Simulation summary

formula, symmetry, case, method, remark, result, observed
BiO3Sc, R3c, -, r2SCAN meta-GGA, -, calculated band gap 3.60 eV, -
Co4KO8, R3m, -, r2SCAN meta-GGA, the magnetic order is undecided, largest atomic moment 0.90 μB; magnetisation 0.07 T; size of the spin polarisation at Fermi level 100 %; lead of parallel spins over the best other order -14 meV per magnetic atom, -
PdAsS, C2/c, -, HSE06 hybrid DFT, -, calculated least direct gap 1.64 eV, -
CCl2O3Tl4, Pmm2, -, r2SCAN+rVV10, -, calculated band gap 2.45 eV, -
BiMnNaO4, P4/nmm, -, r2SCAN+U, the magnetic order is undecided, largest atomic moment 2.37 μB; magnetisation 0.41 T; lead of parallel spins over the best other order 0.0 meV per magnetic atom, -
Au3S3Sb, R3c, -, HSE06 hybrid DFT, -, calculated least direct gap 2.31 eV, -
AlCr2LiN4, Pnnm, -, r2SCAN meta-GGA, -, formation energy -0.86 eV/atom, -
AgI6ScTl2, Fm-3m, -, r2SCAN meta-GGA, -, volume 39.7 Å³/atom, -
Fe10H9Si10Zr10, P-4, neutral point defect Va_H, r2SCAN meta-GGA, -, energy of a vacancy of the most electronegative element 0.10 eV; change of the net moment by a vacancy 0.00 μB, -
Na2O3Pb2, I213, -, r2SCAN meta-GGA, -, density 6.97 g/cm³; cohesive energy 3.69 eV/atom, -
Fe4Ge4ThY, P4/mmm, -, r2SCAN meta-GGA, -, density 8.00 g/cm³; cohesive energy 4.87 eV/atom; states at Fermi level 0.265 per eV per atom, -
CsHf2Se4, P2/m, non-spin-polarized, DFT (PBE), -, volume 31.8 Å³/atom, -
CeNb3O9, I4mm, -, r2SCAN meta-GGA, -, volume 15.2 Å³/atom, -
CuLi5O3, Immm, -, r2SCAN meta-GGA, -, formation energy -1.67 eV/atom, -
As2BaCr2, I4/mmm, -, r2SCAN meta-GGA, -, volume 22.6 Å³/atom, -
beta-Cu3O8V2, -, -, r2SCAN meta-GGA, -, volume 11.5 Å³/atom, volume 11.40 Å³/atom (diffraction)
I2RuZr2, R-3m, -, r2SCAN+rVV10, -, formation energy -0.70 eV/atom, -
BaO3Se, P21/m, -, DD-r2SCANH with spin-orbit coupling, -, calculated band gap 6.90 eV, -
B3Na2O, Cmcm, -, r2SCAN+rVV10, -, density 2.30 g/cm³; energy above competing phases 305 meV/atom; cohesive energy 4.60 eV/atom; states at Fermi level 0.17 per eV per atom, -
Fe3MnO12Y4, P21/c, -, HSE06 hybrid DFT, -, calculated band gap 2.29 eV, -
CrCsFeO4, P63, -, r2SCAN meta-GGA, -, density 3.98 g/cm³; energy above competing phases 78 meV/atom; cohesive energy 4.85 eV/atom, -
Y2MgHfS6, P21/c, -, HSE06 hybrid DFT, -, calculated least direct gap 3.15 eV, -
Bi2Te3, P-3m1, -, r2SCAN+rVV10, -, formation energy -0.27 eV/atom, Bi2Te3 (R-3m): formation enthalpy -78.24 kJ/mol (298 K)
AsBaBr, Pnma, -, DFT (PBE), -, formation energy -1.48 eV/atom, -
RaSr2WO6, R3m, -, r2SCAN meta-GGA, -, net magnetic moment 0.00 μB/atom, -
inverse spinel Cd2O4Sn, Imma, -, G0W0@r2SCAN (with r2SCAN's spin-orbit coupling added), -, calculated least direct gap by G0W0 with spin-orbit coupling 2.08 eV; calculated excess of the least direct gap over the band gap by G0W0 with spin-orbit coupling 0.04 eV, -
cubic double perovskite MnO6Sr2W, -, -, r2SCAN+U, -, volume 13.1 Å³/atom, MnO6Sr2W (P21/c): volume 12.92 Å³/atom (diffraction)
LiSc2Al2Si2, C2/m, -, DFT (PBE), -, volume 17.4 Å³/atom, -
La2VTcO6, P21/c, -, r2SCAN meta-GGA, -, calculated least direct gap 0.17 eV, -
KMn5O10, I4/m, -, r2SCAN+U, -, calculated band gap 0.59 eV, -
MnO6Sm2Ti, P21/c, -, HSE06 hybrid DFT, 4f moments left out, net magnetic moment 0.00 μB/atom, -
PdScSi, P-62m, -, r2SCAN meta-GGA, -, bulk modulus 141 GPa, -